Task: estimate the DFT (r2SCAN) result for tetragonal Mn2AuZn (space group P4/mmm).
Answer: density of states within about 0.4 eV of the Fermi level 0.442 states/eV per atom and largest spin moment on one atom 4.135 μB

Q: What does r²SCAN+rVV10 give for GeBi3SbTe7 (space group P3m1)?
A: The hole mass (harmonic mean over directions) is 0.154 m_e.

Task: estimate the DFT (PBEsol) result for a two-dimensional crystal of ordered Mg0.5Cd0.5Cl2 (in-plane uniaxial ε = +4%, ⊥ shortest lattice translation, other dimensions kept constant).
Answer: mean distance to the nearest neighbour 2.547 Å, height between the outermost atoms 2.775 Å, shortest distance from Cl to its first shell of neighbours 2.521 Å and longest distance from Cl to its first shell of neighbours 2.679 Å

Q: What does hybrid DFT (HSE06) give for trigonal Cu2ScAlO4 (space group P-3m1)?
A: The calculated band gap is 3.31 eV.

Q: What does DFT (PBEsol) give for rhombohedral PdAl (space group R-3m)?
A: The bulk modulus is 158 GPa.

Task: estimate the DFT (PBE) result for monoclinic Hf3MoSi4 (space group Pm).
Answer: density of states within about 0.2 eV of the Fermi level 0.481 states/eV per atom, spin polarisation near the Fermi level 6.98 % and largest spin moment on one atom 0.430 μB

Q: What does DFT (PBEsol) give for trigonal Cu2ZnSnO4 (space group P-3m1) (+2.25% (0001) biaxial strain)?
A: The lattice constant a is 3.320 Å, the lattice constant c is 11.27 Å, the density is 5.793 g/cm³, the mean distance to the nearest neighbour is 1.886 Å, the shortest distance from O to its first shell of neighbours is 1.757 Å and the longest distance from O to its first shell of neighbours is 1.866 Å.

Q: What does DFT (PBE) give for monoclinic Li4Cd2SiGeO8 (space group Pm) (remark: doubtful: it includes the strain energy of another functional's geometry)?
A: The formation energy is -1.97 eV/atom.

Q: What does PET-OMat-S (machine-learned potential) give for rhombohedral FeIr3Sn4 (space group R3) (remark: not the ground state)?
A: The elastic constant C44 is 48.85 GPa.

Task: estimate the DFT (PBEsol) result for rock-salt HfN (space group Fm-3m).
Answer: volume 11.3 Å³/atom
Measurements on HfN (Fm-3m) find a volume of 11.53 Å³/atom (diffraction).

Q: What does PET-OMAD-S (machine-learned potential) give for rock-salt ScAs (space group Fm-3m)?
A: The bulk modulus is 89 GPa.

Task: estimate the MACE-MPA-0 (machine-learned potential) result for WV2ReS8 (space group Pmm2) (remark: doubtful: it includes the strain energy of another functional's geometry).
Answer: formation energy -0.72 eV/atom